{"formula": "HfZr6N7", "sg": "I4/mmm", "xc": "SCAN", "density of states within about 0.4 eV of the Fermi level [states/eV per atom]": 0.313}
{"formula": "ZnAg2Mg", "sg": "Fm-3m", "xc": "r2SCAN", "lattice constant a [Å]": 6.422, "density [g/cm³]": 7.660, "mean distance to the nearest neighbour [Å]": 2.781, "shortest distance between two atoms [Å]": 2.781, "experiment": "a = 6.452 Å (diffraction)"}
{"formula": "ZnEuSbF", "sg": "P4/nmm", "case": "(101)-oriented surface, d_slab = 7.7 Å", "xc": "HSE06", "ionization potential [eV]": 4.2}
{"formula": "Zn3Cd3S4Se2", "sg": "Cm", "xc": "PBEsol", "shear modulus (Hill average) [GPa]": 23.07, "Young's modulus (Hill average) [GPa]": 61.80, "Poisson's ratio (Hill average)": 0.340, "longitudinal speed of sound in a polycrystal [km/s]": 4.369, "transverse speed of sound in a polycrystal [km/s]": 2.154, "elastic Debye temperature [K]": 253.9}
{"formula": "La3ScSn12", "sg": "P4/mmm", "case": "neutral Sn vacancy (site 1 of 5), 32-atom cell", "xc": "r2SCAN", "density of states within about 0.4 eV of the Fermi level [states/eV per atom]": 0.525}
{"formula": "Mn23C6", "sg": "Fm-3m", "case": "Ge_C, site fraction 1/6", "xc": "r2SCAN", "remark": "doubtful: it includes the strain energy of another functional's geometry", "substitution energy [eV]": 1.6}
{"formula": "RhCoMo6", "sg": "Pm-3", "xc": "HSE06", "density of states within about 0.4 eV of the Fermi level [states/eV per atom]": 0.613, "spin polarisation near the Fermi level [%]": -6.02, "largest spin moment on one atom [μB]": 2.248}
{"formula": "CuCdSr4P2As2", "sg": "Cm", "xc": "PBEsol", "density of states within about 0.4 eV of the Fermi level [states/eV per atom]": 0.405, "energy of mixing from Sr2CuPAs and Sr2CdPAs in the Cmc21 structure [meV/atom]": 8.859}
{"formula": "WNb5", "sg": "Cmmm", "case": "neutral V_Nb (next to 4 Nb and 4 W), 24 atoms/cell", "xc": "r2SCAN", "density of states within about 0.4 eV of the Fermi level [states/eV per atom]": 1.133}
{"formula": "In2AgNaTe4", "sg": "I-42m", "case": "Cd_In, site fraction 1/8", "xc": "PET-MAD-S 1.6+D3(BJ) (machine-learned potential)", "substitution energy [eV]": 0.5}
{"formula": "HfAgGe2", "sg": "P4/nmm", "xc": "v2-sregTM", "density of states within about 0.2 eV of the Fermi level [states/eV per atom]": 0.403}
{"formula": "Hf4TeSe3H4I4", "sg": "R3m", "xc": "vdW-DF", "remark": "doubtful: it includes the strain energy of another functional's geometry", "formation energy [eV per atom]": -1.0}
{"formula": "Sn2CdMgK4", "sg": "P-6m2", "case": "(11-20)-oriented surface, d_slab = 7.8 Å", "xc": "HSE12s", "remark": "doubtful: the gap is so narrow that the bands may be crossed or inverted", "calculated band gap [eV]": 0.1}
{"formula": "AgAsO3", "sg": "R-3", "case": "neutral Ag_As, 30 atoms per supercell, pure elements as reference", "xc": "MACE-MPA-0 (machine-learned potential)", "formation energy [eV]": 5.4}
{"formula": "CaMoO4", "sg": "I41/amd", "case": "(110) surface, 10.4 Å film", "xc": "MS1", "electron affinity [eV]": 3.7}
{"formula": "Ga3NiRh2", "sg": "P4/mmm", "case": "Al_Ga (14-fold site), site fraction 1/12", "xc": "PBEsol", "density of states within about 0.4 eV of the Fermi level [states/eV per atom]": 0.454}